First-principles data

- β-FeP4: HSE06 hybrid DFT calculated least direct gap 1.85 eV [experiment: FeP4 (monoclinic, P21/c): band gap = 0.32 eV (300 K, thermal gap, twice the resistivity activation energy, resistivity vs temperature)]
- MgHfO3 (R-3): HSE06 hybrid DFT calculated least direct gap 6.78 eV
- YCr3(BO3)3 (R32): DFT (PBE) calculated least direct gap 1.71 eV
- FeTiO3 (P-31c): r²SCAN+U calculated least direct gap 1.77 eV
- Fe3F8 (C2/m): r²SCAN+U calculated least direct gap 2.29 eV
- TlAg4CuSe3 (P2): HSE06 hybrid DFT calculated least direct gap 0.90 eV
- ferroelectric LiNbO3 (R3c): DFT (PBE) calculated least direct gap 3.58 eV [experiment: smallest direct gap = 4.12 eV (optical absorption)]
- AgMoO2F4 (P2/m): r²SCAN+U calculated least direct gap 0.48 eV
- chalcopyrite CdSnP2 (I-42d): HSE06 hybrid DFT calculated least direct gap 1.20 eV [experiment: band gap = 1.15 eV (chalcopyrite)]
- Pb2Au4SeS3 (P21): HSE06 hybrid DFT calculated least direct gap 1.62 eV
- Tl2AlF5 (P4/mmm): HSE06 hybrid DFT calculated least direct gap 5.08 eV
- PbF4 (P62): HSE06 hybrid DFT calculated least direct gap 3.18 eV
- MgSO4 (I-4): HSE06 hybrid DFT calculated least direct gap 7.48 eV
- RbAuF2 (R-3m): HSE06 hybrid DFT calculated least direct gap 5.37 eV
- BaSrBe4P4 (Cmmm): r2SCAN meta-GGA calculated least direct gap 0.91 eV
- LaCrS3 (Pnma): HSE06 hybrid DFT calculated least direct gap 1.28 eV
- Li4NBr (R-3m): HSE06 hybrid DFT calculated least direct gap 2.98 eV
- CsCu3Te2 (P-3m1): HSE06 hybrid DFT calculated least direct gap 2.03 eV
- Tl2GaAlTe4 (I-42m): HSE06 hybrid DFT calculated least direct gap 1.06 eV
- Cs2LiScF6 (Fm-3m): HSE06 hybrid DFT calculated least direct gap 9.23 eV, density 4.33 g/cm³, energy above competing phases 46 meV/atom
- Rb2CaCl4 (I4/mmm): HSE06 hybrid DFT calculated least direct gap 6.40 eV
- Cs2Pt (P63/mmc): HSE06 hybrid DFT calculated least direct gap 2.55 eV, density 6.42 g/cm³
- Ga2SnAs2Se (R3m): HSE06 hybrid DFT calculated least direct gap 0.62 eV
- CsMnInF6 (F-43m): r²SCAN+U calculated least direct gap 3.30 eV
- CsBiTe2 (R-3m): HSEsol calculated least direct gap 1.84 eV, density 6.31 g/cm³, energy above competing phases -19 meV/atom
- cubic ZrO2 (Fm-3m): HSE06 hybrid DFT calculated least direct gap 5.43 eV, density 6.28 g/cm³ [experiment: density = 5.9 g/cm³ (cubic, stabilised with CaO); ZrO2 (monoclinic, P21/c): smallest direct gap = 5.3 eV (electron energy loss spectroscopy)]
- ScInF6 (Imma): HSE06 hybrid DFT calculated least direct gap 8.08 eV
- Bi2IBr (C2/m): HSE06 hybrid DFT calculated least direct gap 1.07 eV [experiment: BiBr0.5I0.5 (alloy, C2/m): band gap = 0.1 eV (77 K, laser ARPES on cleaved)]
- GaCrSe3 (C2/m): DFT (PBE) calculated least direct gap 0.41 eV
- KBrO3 (R3m): HSE06 hybrid DFT calculated least direct gap 5.20 eV
- K2NpO4 (I4/mmm): HSE06 hybrid DFT calculated least direct gap 3.59 eV
- ZrPdSn (F-43m): HSE06 hybrid DFT calculated least direct gap 1.45 eV